Calculated properties

Crystal	Symmetry	Case	Theory	Calculated energy gap [eV]	lab value
Ru2CoNi	Pmmm	(110) surface, 8.4 Å film	r2SCAN+rVV10	0.00	-
SnSb2Te4	R-3m	sheet, 2 layers	DFT-LDA	0.28	-
(11-20)-oriented BaSrZnAs2 surface	P3m1	8.7 Å thick	DFT-LDA	0.85	-
(110)-oriented α-elemental iron surface	-	9.8 Å thick	r2SCAN meta-GGA	0.00	bulk Fe (Im-3m): band gap = 0 eV (a metal, no gap)
Cd2P3I	C2/c	-	revPBE	1.08	band gap = 1.74 eV (powder)
tetragonal lanthanum orthovanadate	-	-	DFT-LDA	2.97	LaVO4 (monoclinic monazite, P21/c): band gap = 3.5 eV (powder)
VNbC2	R-3m	(10-10) surface, 4.4 Å film	DFT (PBE)	0.00	-
WMo2S6	Cm	-	HSE06 hybrid DFT	1.40	-
Hf2CN	C2/m	-	r2SCAN meta-GGA	0.00	-
zinc-blende AlAs	F-43m	(110) surface, 16.1 Å film	HSE06@PBE	1.70	bulk AlAs (cubic, F-43m): band gap = 2.16 eV (indirect)
La2TaNbO8	C2	-	rSCAN	4.21	-
zirconium oxide	-	(100) slab, approximately 8 Å thick	RPBE	3.72	-
(001)-oriented sodium hexafluorobismuthate surface	Fm-3m	8.6 Å thick	HSE06@PBE	5.41	-
InVC2	P63mc	(10-10) surface, 5.9 Å film	optB88-vdW	0.25	-
Cu2InAlO4	C2/m	-	WC	0.79	-
(010)-oriented SnGeO4 surface	Cmmm	13.1 Å thick	LAK	1.60	-